Crystal	Symmetry	System	Functional	Remark	Result	experimental value
BaCuGa3	I4mm, #107	-	r²SCAN	-	density 6.396 g/cm³; mean distance to the nearest neighbour 2.722 Å; lattice constant a 4.419 Å; lattice constant c 10.90 Å; mean distance from the Ga site to its first shell of neighbours 2.558 Å	-
MgTlAlSeTe3	P1, #1	-	HSE	-	density 5.191 g/cm³; mean distance to the nearest neighbour 2.576 Å; lattice constant a 6.084 Å; lattice constant b 6.141 Å; lattice constant c 7.467 Å; mean distance from the Mg site to its 4 nearest neighbours 2.763 Å	-
Cd3PbSe4	Pmmm, #47	-	r²SCAN	-	density 7.267 g/cm³; mean distance to the nearest neighbour 2.851 Å; lattice constant a 4.086 Å; lattice constant b 5.869 Å; lattice constant c 8.198 Å; mean distance from the Cd site to its 6 nearest neighbours 2.884 Å	-
Y3IrZn2	P4/mmm	-	r²SCAN	-	density 7.515 g/cm³; mean distance to the nearest neighbour 3.011 Å; lattice constant a 3.516 Å; lattice constant c 10.54 Å; mean distance from the Ir site to its 8 nearest neighbours 2.970 Å	-
Ir4Ni2AlIn5	I4/mmm, #139	-	r²SCAN	-	density 13.11 g/cm³; mean distance to the nearest neighbour 2.699 Å; lattice constant a 4.336 Å; lattice constant c 20.04 Å; mean distance from the Ir site to its 14 nearest neighbours 2.922 Å	-
Y2Zn2NiPtGe4	C222	-	r²SCAN	-	density 8.162 g/cm³; mean distance to the nearest neighbour 2.560 Å; lattice constant a 5.747 Å; lattice constant b 10.52 Å; lattice constant c 5.742 Å; mean distance from Ni to its 4 nearest neighbours 2.395 Å	-
Li2Al	Cmmm, #65	-	r²SCAN	-	density 1.383 g/cm³; mean distance to the nearest neighbour 2.711 Å; lattice constant a 4.475 Å; lattice constant b 9.482 Å; lattice constant c 4.626 Å; mean distance from the Li site to its 12 nearest neighbours 2.910 Å	-
Ti2VMo2	R-3m, #166	-	r²SCAN	-	density 7.309 g/cm³; mean distance to the nearest neighbour 2.650 Å; lattice constant a 4.420 Å; lattice constant c 13.64 Å; mean distance from the V site to its 14 nearest neighbours 2.892 Å	-
Mn2CoSn	F-43m, #216	-	r²SCAN	-	density 8.001 g/cm³; mean distance to the nearest neighbour 2.686 Å; lattice constant a 6.203 Å; mean distance from the Co site to its 8 nearest neighbours 2.686 Å	a = 6.059 Å (polycrystal, powder XRD)
Ca3Zn	P-6m2, #187	-	r²SCAN	-	density 2.137 g/cm³; mean distance to the nearest neighbour 3.294 Å; lattice constant a 3.973 Å; lattice constant c 10.55 Å; mean distance from the Zn site to its 12 nearest neighbours 3.521 Å	Ca3Zn (Re3B type, Cmcm): density = 2.2 g/cm³ (X-ray density, X-ray diffraction)
Ru3Pt	Pm-3m, #221	-	GGA-PBEsol	-	density 15.10 g/cm³; mean distance to the nearest neighbour 2.686 Å; lattice constant a 3.798 Å; mean distance from Pt to its 12 nearest neighbours 2.686 Å; mean distance from Ru to its 12 nearest neighbours 2.686 Å	-
K2AsF5	I4mm, #107	-	HSE	-	density 2.882 g/cm³; mean distance to the nearest neighbour 2.126 Å; lattice constant a 6.197 Å; lattice constant c 7.447 Å; mean distance from the K site to its 10 nearest neighbours 2.931 Å	-
NaCl-type gallium telluride	-	+1.5% (001) biaxial strain	GGA-PBEsol	-	density 6.604 g/cm³; mean distance to the nearest neighbour 2.870 Å; shortest distance from Ga to its first shell of neighbours 2.870 Å; longest distance from Ga to its first shell of neighbours 2.940 Å; strain normal to the (001) plane -0.945 %	unstrained GaTe (monoclinic, C2/m): density = 5.44 g/cm³
K2PdO2	Immm, #71	-	GGA-PBEsol	-	density 4.545 g/cm³; mean distance to the nearest neighbour 2.321 Å; lattice constant a 3.129 Å; lattice constant b 5.981 Å; lattice constant c 8.457 Å; mean distance from the O site to its 2 nearest neighbours 2.051 Å	density = 4.436 g/cm³ (X-ray density, X-ray diffraction), a = 8.523, b = 6.089, c = 3.119 Å (X-ray diffraction, on the paper's own axes)
LaTaN2Te	P4mm, #99	-	r²SCAN	-	density 7.587 g/cm³; mean distance to the nearest neighbour 2.268 Å; lattice constant a 4.007 Å; lattice constant c 6.483 Å; mean distance from the Te site to its first shell of neighbours 2.687 Å	-
LiNaHgF6	P312, #149	-	r²SCAN	-	density 5.050 g/cm³; mean distance to the nearest neighbour 2.106 Å; lattice constant a 5.501 Å; lattice constant c 4.322 Å; mean distance from the Li site to its 6 nearest neighbours 2.092 Å	-
Y2VPO8	I-4m2, #119	-	r²SCAN	-	density 4.234 g/cm³; mean distance to the nearest neighbour 1.739 Å; lattice constant a 7.030 Å; lattice constant c 6.154 Å; mean distance from the P site to its 4 nearest neighbours 1.547 Å	-
NiCuPb2	P-3m1, #164	-	r²SCAN	-	density 11.38 g/cm³; mean distance to the nearest neighbour 2.650 Å; lattice constant a 4.174 Å; lattice constant c 5.189 Å; mean distance from the Pb site to its 6 nearest neighbours 2.737 Å	-
Ni2InF8	C2/m, #12	-	r2SCAN+rVV10	not the ground state	density 4.847 g/cm³; mean distance to the nearest neighbour 1.910 Å; lattice constant a 9.356 Å; lattice constant b 6.824 Å; lattice constant c 4.124 Å; β of the conventional cell 91.14 °	-
Ta3CuAl2	P2/m, #10	-	r²SCAN	-	density 11.45 g/cm³; mean distance to the nearest neighbour 2.774 Å; lattice constant a 4.908 Å; lattice constant b 2.831 Å; lattice constant c 6.892 Å; β of the conventional cell 90.79 °	-
Co3IrNi	Cm, #8	-	r²SCAN	-	density 12.23 g/cm³; mean distance to the nearest neighbour 2.460 Å; lattice constant a 7.924 Å; lattice constant b 3.651 Å; lattice constant c 5.590 Å; β of the conventional cell 134.1 °	-
Pb2SnMgSe4	Pm	-	r²SCAN	-	density 5.698 g/cm³; mean distance to the nearest neighbour 2.683 Å; lattice constant a 7.369 Å; lattice constant b 4.023 Å; lattice constant c 8.987 Å; β of the conventional cell 107.2 °	-
PtGa	P6_3/mmc, #194	-	r²SCAN	-	density 13.04 g/cm³; mean distance to the nearest neighbour 2.572 Å; lattice constant a 3.768 Å; lattice constant c 5.486 Å; mean distance from the Ga site to its 6 nearest neighbours 2.572 Å	-
Hg3ZnS2Te2	Amm2, #38	-	r²SCAN	-	density 7.116 g/cm³; mean distance to the nearest neighbour 2.568 Å; lattice constant a 4.303 Å; lattice constant b 8.747 Å; lattice constant c 12.23 Å; mean distance from S to its 4 nearest neighbours 2.561 Å	-
Ca2La4Pd5Pt	I4/mmm	-	r²SCAN	-	density 7.945 g/cm³; mean distance to the nearest neighbour 3.116 Å; lattice constant a 5.133 Å; lattice constant c 21.62 Å; mean distance from Pd to its 8 nearest neighbours 3.132 Å; mean distance from Pt to its 8 nearest neighbours 3.157 Å	-
Cs3Ta2NbO9	Cmmm, #65	-	HSE	-	density 8.024 g/cm³; mean distance to the nearest neighbour 2.217 Å; lattice constant a 5.795 Å; lattice constant b 17.39 Å; lattice constant c 4.098 Å; mean distance from the Cs site to its 12 nearest neighbours 2.898 Å	-
SrBaSSe	R3m, #160	-	r²SCAN	-	density 4.361 g/cm³; mean distance to the nearest neighbour 3.130 Å; lattice constant a 4.484 Å; lattice constant c 22.04 Å; mean distance from the Ba site to its 6 nearest neighbours 3.233 Å	-
RbCsHgTe	F-43m, #216	-	HSE	-	density 5.152 g/cm³; mean distance to the nearest neighbour 3.853 Å; lattice constant a 8.899 Å; mean distance from the Cs site to its 8 nearest neighbours 3.853 Å	-
HfZr3S3Se5	P3m1, #156	-	rVV10	-	density 5.253 g/cm³; mean distance to the nearest neighbour 2.651 Å; lattice constant a 3.769 Å; lattice constant c 24.24 Å; mean distance from the Zr site to its 6 nearest neighbours 2.676 Å	-
SrCu2SiSe2Te2	C2, #5	-	HSE	-	density 5.180 g/cm³; mean distance to the nearest neighbour 2.512 Å; lattice constant a 9.398 Å; lattice constant b 8.790 Å; lattice constant c 6.450 Å; β of the conventional cell 127.9 °	-
Hf2AlN MAX phase	P6_3/mmc, #194	-	r²SCAN	-	density 10.57 g/cm³; mean distance to the nearest neighbour 2.412 Å; lattice constant a 3.180 Å; lattice constant c 14.28 Å; mean distance from the Hf site to its 3 nearest neighbours 2.238 Å	-
SrLaSi2	Pmc2_1, #26	-	r²SCAN	-	density 4.427 g/cm³; mean distance to the nearest neighbour 2.847 Å; lattice constant a 4.016 Å; lattice constant b 6.105 Å; lattice constant c 8.650 Å; mean distance from the Sr site to its 7 nearest neighbours 3.269 Å	-